Calculations on SnGeSi2O8 in P1 (uniaxial strain ∥ [001]: +1.6%) with HSE06@PBE yield a theoretical minimum direct energy gap of 4.746 eV.
With RPBE, we obtain for a sheet of GeSb2S4 (biaxial strain ε_∥ = +1%) (remark: doubtful) an electron affinity χ of 4.91 eV.
When unstrained ScAl3C3 (P63/mmc) is measured, the volume is 11.68 Å³/atom (diffraction). Calculations on ScAl3C3 (scandium aluminum carbide) in P63/mmc (uniaxial strain ∥ [0001]: -0.5%) with CHGNet 0.3.0 (machine-learned potential) yield a V/N of 11.7 Å³ per atom.
Calculations on zircon-type scandium(III) phosphate in I41/amd with DFT-PBEsol yield an ε(0) of 11.4.
In experiments on MgZn2O3 (alloy, P63mc), the band gap is 3.99 eV (film, optical transmission). Calculations on MgZn2O3 (magnesium zinc oxide) in P3m1 (33% unlike-species pairs, P3m1 ordering) with DFT-PBE yield a theoretical bandgap energy of 1.26 eV.
Calculations on InBN2 in R3m with TPSS yield a V/N of 10.7 Å³ per atom.
In the lab, AlAs (F-43m) shows a band gap of 2.16 eV (approximate). Calculations on AlAs (aluminium arsenide) with GW (G₀W₀@PBE) yield a theoretical bandgap energy of 2.09 eV.
Calculations on Ba2ZrPbO6 (barium zirconium lead oxide) in P4/mmm with GLLB-SC yield an effective mass of electrons of 0.27 m_e.